DFT results

When NiLuSi2 [#63] is calculated with r2SCAN meta-GGA, the formation enthalpy is -0.8 eV atom⁻¹. When Mo5LaO8 [#14] is calculated with DFT (PBEsol) (remark: the magnetic order is undecided), the magnetic moment is 0.0 μ_B/atom. We ran r2SCAN with the gap of HSE06, with independent particles on scheelite-type hafnium germanate and found that its maximum refractive index over all polarization directions at a wavelength of 450 nm is 2.06. When Sm6Ge3Se14 [#143] is calculated with r2SCAN+rVV10, the a-axis lattice thermal conductivity at 300 K (r2SCAN, phonon BTE) is 1.14 W/mK, the BTE-calculated b-direction phonon thermal conductivity κ_ph at 300 K in r2SCAN is 1.14 W/mK, the phonon thermal conductivity along the c axis at 300 K from r2SCAN Boltzmann transport calculations is 1.27 W/mK, the cutoff MFP giving half of the total lattice thermal conductivity at 300 K by the BTE with the r2SCAN meta-GGA is 36.2 nm, the Tr(κ_L)/3 of the isotopically pure material at 300 K (BTE, r2SCAN functional) is 1.20 W/mK and the four-phonon (4ph) share of scattering among the phonons responsible for heat transport at 300 K from the Peierls–Boltzmann equation in r2SCAN is 6.5 %. When the (121) surface of GdCrO3 [Pnma] is calculated with r2SCAN meta-GGA, the ionization potential (IP) is 5.1 eV. When the (10-11) surface of HfBe2 [P6/mmm] is calculated with r2SCAN meta-GGA, the work function is 3.9 eV. We ran HSE06, on the structure from r2SCAN+U, of the electrons alone, at long wavelengths on rhombohedral BFO and found that its birefringence Δn is 0.126 and its refractive index (RI) is 2.518. In the lab, BiFeO3 (R3c) shows a size of the birefringence of 0.34 (at 550 nm, optically negative, 297 K, retardation measured on an oblique cut). In the lab, BiFeO3 (R3c) shows a refractive index of 2.6 (film, at 635 nm, approximate, on quartz, grown at 700 °C, transmission). When spinel cobalt gallate (temperature: 300, mass of: Ga, mass: 52.0) is calculated with Boltzmann equation in r2SCAN+U, with Ga's mass set to 52 (remark: without scattering by spins), the average lattice thermal conductivity at 300 K (BTE, r2SCAN+U) with the atomic mass of one element changed is 24.74 W/mK, the maximum directional κ_lat at T = 300 K from the phonon BTE with r²SCAN+U force constants and an artificial mass for one element is 24.74 W/mK, the κ_lat along the lowest-conductivity axis (T = 300 K, BTE, r²SCAN+U, mass of one atomic species changed) is 24.74 W/mK, the max/min anisotropy of κ_lat at 300 K from the r2SCAN+U phonon BTE with mass substitution on one element is 1.00, the isotopically pure κ_lat at 300 K (orientational average, phonon BTE, r²SCAN+U, mass substitution on one element) is 24.85 W/mK and the a-axis phonon thermal conductivity κ_ph at T = 300 K (Boltzmann transport, r2SCAN with Hubbard U, one element's mass artificially changed) is 24.74 W/mK. We ran r2SCAN meta-GGA on the Al2GeS(211) surface [#122] and found that its surface energy γ is 0.8 J/m2. When Nb6GeC3 [P21/m] is calculated with r2SCAN, from the optical spectrum, the free-carrier plasma energy is 2.57 eV. When ordered CdSe0.2S0.8 [#82] is calculated with r2SCAN+rVV10, the mean atomic volume is 26 Å^3/atom. When KCoO2 [P4/nmm] is calculated with r2SCAN meta-GGA (remark: the magnetic order is undecided), the maximum atomic magnetic moment μ_max is 2.59 μB and the magnetization is 0.00 T. We ran perturbation theory (r2SCAN) on AlIn2P3 [#119] and found that its optical dielectric constant (AMSET input) is 8.7. We ran Boltzmann equation in r2SCAN on AlSiCN [#26] (temperature: 300, grain: 20) and found that its average lattice thermal conductivity at 300 K from the Boltzmann transport equation with r2SCAN is 214.54 W/mK, its smallest principal value of the lattice thermal conductivity tensor at 300 K from the Boltzmann transport equation with r²SCAN is 198.04 W/mK, its lattice thermal conductivity anisotropy ratio κ_max/κ_min at 300 K (BTE, r2SCAN) is 1.24, its ⟨Γ/ω⟩ (phonon BTE, r2SCAN, 300 K) is 0.21 %, its r2SCAN BTE coherent share of κ_lat at 300 K is 0.06 % and its average lattice thermal conductivity at 300 K for a grain size of 20 nm (r2SCAN) is 25.76 W/mK. We ran r2SCAN meta-GGA on Mg3Se2S [#9] and found that its formation enthalpy is -1.5 eV atom⁻¹. We ran HSE06 hybrid DFT on Pt3SrO6 [#65] and found that its calculated energy gap is 0.9 eV.